Simulation summary

Crystal, Space group, Case, lab value, Theory, Remark, Result
CdGeBr4, C2/m, -, -, evGW0@PBEsol, -, calculated bandgap 3.68 eV
CrMo2W2N5, "P3m1, trigonal", uniaxial [0001] strain of -1.5%, -, r²SCAN, -, volume 9.7 Å³/atom
SiH2Br2, "C2/c, monoclinic", -, -, r2SCAN+D3(BJ)-ATM, -, harmonic average of the effective mass of holes over crystal directions 2.874 mₑ
C4H6N2O2Ge, Pmmn, -, -, optPBE-vdW, -, calculated smallest direct gap 5.182 eV
GaIn3TeS3, "Pm, monoclinic", -, -, r²SCAN, -, volume 26.1 Å³/atom
Ga2In3As5, "C2, monoclinic", "biaxial ε∥ = -1.2%, (100) plane", -, PBEsol+D3(BJ), -, calculated bandgap 0.00 eV
rocksalt tantalum monocarbide, "Fm-3m, cubic", -, "bulk modulus 330 GPa (298 K, isothermal)", GGA-PBEsol, -, bulk modulus 346 GPa
Ga4PAsBiSb, "Pm, monoclinic", -, -, LDA, doubtful: it includes the strain energy of another functional's geometry, formation energy -0.13 eV/atom
Pd6Ta7, "R-3m, rhombohedral", -, -, LDA, -, N(E) within ~0.4 eV of EF 0.902 states/eV per atom
GaInS2Se, "Cmc2_1, orthorhombic", -, -, PBEsol+D3(BJ), -, harmonic average of the effective mass of holes over crystal directions 0.657 mₑ
orthorhombic calcium zirconium oxide, -, uniaxial [010] strain of +0.8%, -, HSE06, -, calculated smallest direct gap 5.602 eV; median optical transition energy 9.919 eV
Sn2CuAg2, "I4mm, tetragonal", -, -, HSE06, -, calculated bandgap 0.00 eV
Ga4ZnPd3Sr2, "P-4m2, tetragonal", at the lattice parameters of Sr2Au3ZnGa4, -, GGA-PBEsol, -, ⟨dNN⟩ 2.744 Å; average distance from the Pd site to the atoms in its nearest-neighbour shell 2.586 Å
Zr3Au2In, P4/mmm, -, -, GGA-PBEsol, -, calculated bandgap 0.00 eV
Ga2Sc2YN5, "I4/mmm, tetragonal", at the lattice parameters of YSc2In2N5, -, r2SCAN+rVV10, -, N(E) within ~0.2 eV of EF 0.028 states/eV per atom
RhKCs2Cl6, "Fm-3m, cubic", -, -, PET-OMat-S (machine-learned potential), -, Hill-averaged shear modulus GH 8.67 GPa; polycrystalline Young's modulus (Hill) 22.50 GPa; elastic stiffness c11 39.04 GPa; elastic stiffness c12 8.40 GPa; elastic stiffness c44 5.80 GPa; Poisson's ratio (Hill) 0.298
Mg3Cd2ZnS6, P-4m2, -, -, HSE06, -, formation energy -1.17 eV/atom
ZnHg2Cd3Se6, "P3m1, trigonal", -, -, GGA-PBEsol, -, bulk modulus 53 GPa
Sc2CF2, "R-3m, rhombohedral", "[11-20], [0001] shear strain component = +1.5%", -, LDA, doubtful, harmonic average of the effective mass of holes over crystal directions 1.022 mₑ
GaPd5P, "P4/mmm, tetragonal", -, -, SCAN+rVV10, -, formation energy -0.60 eV/atom
InScPo2, "P-3m1, trigonal", -, -, r²SCAN, -, N(E) within ~0.2 eV of EF 0.128 states/eV per atom; Hill-averaged shear modulus GH 17.08 GPa; polycrystalline Young's modulus (Hill) 43.61 GPa; elastic stiffness c11 52.52 GPa; elastic stiffness c12 20.31 GPa; elastic stiffness c13 22.41 GPa
C4H10N12O8, "C2/c, monoclinic", at a pressure of 1.5 GPa, "C4H10N12O8 (C2/c) at ambient pressure: volume 10.27 Å³/atom (296 K, diffraction)", PET-OMat-S+D3(BJ) (machine-learned potential), doubtful: it relaxed to a cell whose proportions differ from the given one's by over 8%, volume 9.3 Å³/atom
VWSTe3, "P3m1, trigonal", magnetic moments reversed on every other (0001) plane, -, r2SCAN+rVV10, -, magnetization M 0.00 Bohr magnetons per atom
NbZrN2, P-6m2, -, -, MS-PBEl, doubtful, ⟨vF⟩ 4.336 10⁵ m/s
Zr3Ir4Ge4, Immm, -, -, PET-OMat-S (machine-learned potential), -, wavenumber of the lowest-lying optical phonon at the Brillouin zone centre (negative if imaginary) 65.49 cm-1
Bi2Sr2O2Se3, "C2/m, monoclinic", "biaxial ε∥ = +1.5%, (001) plane", "unstrained Bi2Sr2O2Se3 (P21/c): volume 24.33 Å³/atom (295 K, diffraction)", MACE-MPA-0 (machine-learned potential), -, volume 26.0 Å³/atom
Ti6P3Se4S2, "C2/m, monoclinic", at the lattice parameters of Hf6P3Se4S2, -, r2SCAN+D3(BJ), -, ⟨dNN⟩ 2.507 Å; mean Ti-site bond distance (CN = 6) 2.548 Å
BeZn3Se4, P-43m, "+3% uniaxial strain along [001], other dimensions held", -, HSE06, -, calculated bandgap 2.73 eV
Sn4Pd3, "R-3m, rhombohedral", -, -, optB88-vdW, doubtful: it includes the strain energy of another functional's geometry, formation energy -0.34 eV/atom
Sr4PdCuZn2, P-6, -, -, HSE06, -, calculated bandgap 0.00 eV
In3Y6O2, "I4/mmm, tetragonal", -, -, GGA-PBEsol, -, N(E) within ~0.4 eV of EF 0.543 states/eV per atom; Hill-averaged shear modulus GH 32.04 GPa; polycrystalline Young's modulus (Hill) 83.64 GPa; elastic stiffness c11 115.2 GPa; elastic stiffness c12 56.39 GPa; elastic stiffness c13 48.74 GPa
Fr2NiH4, I4/mmm, at 3 GPa, -, r2SCAN+rVV10, -, calculated smallest direct gap 1.489 eV